crystal, space group, system, experimental value, theory, remark, result
C15 ZrCr2, Fd-3m, -, -, revTPSS, -, stiffness matrix element C33 267 GPa; stiffness matrix element C44 62.6 GPa; stiffness matrix element C66 62.6 GPa
Lu5Ge3, P63/mcm, -, "formation enthalpy -745 kJ/mol (give or take 0.023, at 298 K)", "MACE-MPA-0 (a learned potential that was trained on PBE), at its own relaxed structure and not DFT's", -, enthalpy of formation -0.81 eV per atom
B2 HfRu, -, -, -, r²SCAN0, -, magnetic moment per atom 0.00 Bohr magnetons per atom
gamma-Ge3N4, Fd-3m, -, shear modulus 188 GPa (laser ultrasonics), rev-vdW-DF2, -, polycrystalline shear modulus G 162 GPa; tensile modulus (isotropic) 390 GPa; ν_iso 0.203; stiffness matrix element C11 358 GPa; stiffness matrix element C12 149 GPa; stiffness matrix element C13 149 GPa
K2ReH9, P-62m, -, -, revPBE+D3, -, calculated energy band gap 5.33 eV
Li2B4O7 (LTB), I41cd, -, volume 8.85 Å³/atom (diffraction), GGA-PBE, -, cell volume per atom 9.6 Å³ per atom
half-Heusler titanium cobalt antimonide, -, -, -, revPBE, -, spin contribution to the Ti magnetic moment 0.00 μ_B; spin contribution to the Co magnetic moment 0.00 μ_B
wakefieldite-(Nd) (neodymium vanadate), -, -, -, LDA, the highest polar mode's, transverse optical phonon frequency at the Γ point 829 cm-1
argyrodite-type Ag7AsS6, -, -, a = 10.475 Å (diffraction), r²SCAN, -, length of lattice vector a 10.511 Å
ferberite (FeWO4), P2/c, -, -, HSE, in its own antiferromagnetic order, magnetic moment per atom 0.00 Bohr magnetons per atom
Rb2In2(Te4O10)(TeO3)2, P-1, -, -, r²SCANh, -, calculated energy band gap 4.27 eV
chalcopyrite CdGeP2, I-42d, -, formation enthalpy -97.2 kJ/mol, BEEF-vdW, -, enthalpy of formation -0.11 eV per atom
green phase Er211, -, -, -, LDA, 4f levels left out, calculated energy band gap 0.59 eV
BaZnF4 (barium zinc fluoride), Cmc21, -, "volume 14.79 Å³/atom (50 K, diffraction)", BEEF-vdW, -, cell volume per atom 16.0 Å³ per atom
HoIr, Pm-3m, -, volume 19.36 Å³/atom (diffraction), SCAN, -, cell volume per atom 19.0 Å³ per atom
2H-tin(IV) sulfide, -, -, "C33 39 GPa (2H (also labelled 1T), trigonal berndtite, single crystal, 295 K, rho*v_L^2 from time-domain Brillouin scattering velocity)", vdW-DF3-opt2, -, stiffness matrix element C33 30.1 GPa; stiffness matrix element C44 11.1 GPa; stiffness matrix element C66 45.0 GPa
TbB4 (terbium tetraboride), P4/mbm, -, "bulk modulus 176.1 GPa (powder, 295 K, diamond-cell XRD to 10 GPa)", SCAN, -, compression modulus 189 GPa
Nb3Br8, R-3m, -, -, GGA-PBE, -, maximum phonon frequency at Γ with the non-analytical term correction 295 cm-1
wurtzite BeO, P63mc, -, band gap 10.59 eV (wurtzite), HSE, -, calculated minimum direct band gap 9.58 eV
cubic zirconium dioxide, -, -, volume 10.99 Å³/atom (diffraction), r²SCANh, -, cell volume per atom 10.9 Å³ per atom
Pd2Si (palladium silicide), P-62m, -, -, GGA-PBEsol, -, magnetic moment per atom 0.00 Bohr magnetons per atom
aragonite calcium carbonate, Pnma, -, formation enthalpy -1207.1 kJ/mol (aragonite), RPBE, -, enthalpy of formation -2.11 eV per atom
MAX-phase Ti2AlN, -, -, "shear modulus 124 GPa (MAX phase, hexagonal), Young's modulus 285 GPa (polycrystal, resonant ultrasound spectroscopy), Poisson's ratio 0.18 (MAX phase, hexagonal)", rVV10, -, polycrystalline shear modulus G 118 GPa; tensile modulus (isotropic) 283 GPa; ν_iso 0.198; stiffness matrix element C11 308 GPa; stiffness matrix element C12 68.1 GPa; stiffness matrix element C13 90.6 GPa
Nowotny–Juza lithium zinc nitride, -, -, band gap 1.98 eV (photoacoustic spectroscopy), revPBE, -, calculated minimum direct band gap 0.43 eV
ErSi (erbium monosilicide), Cmcm, -, "a = 4.195, b = 10.353, c = 3.779 Å (diffraction, on the paper's own axes)", GGA-PBEsol, -, length of lattice vector a 4.180 Å; unit-cell parameter b 10.328 Å
L10 NbIr, -, -, Young's modulus 268 GPa (L1_0), rev-vdW-DF2, -, polycrystalline shear modulus G 110 GPa; tensile modulus (isotropic) 291 GPa; ν_iso 0.321; stiffness matrix element C11 452 GPa; stiffness matrix element C12 142 GPa; stiffness matrix element C13 199 GPa
BaAg2SnS4, I222, -, -, BLYP, -, enthalpy of formation -0.82 eV per atom
LuCd4O(BO3)3, Cm, -, -, PBE0, -, calculated minimum direct band gap 4.58 eV
GdCd4O(BO3)3, Cm, geometry optimized with r2SCAN, -, HSE, -, calculated energy band gap 3.70 eV
Sr2Bi2O5, Pnma, -, -, r²SCAN+rVV10, -, enthalpy of formation -2.18 eV per atom
Na2W2O7 (sodium ditungstate), Cmce, -, -, HSEsol, -, calculated minimum direct band gap 5.57 eV
tetragonal PTO, -, geometry optimized with r2SCAN, -, PBE0, -, calculated energy band gap 3.78 eV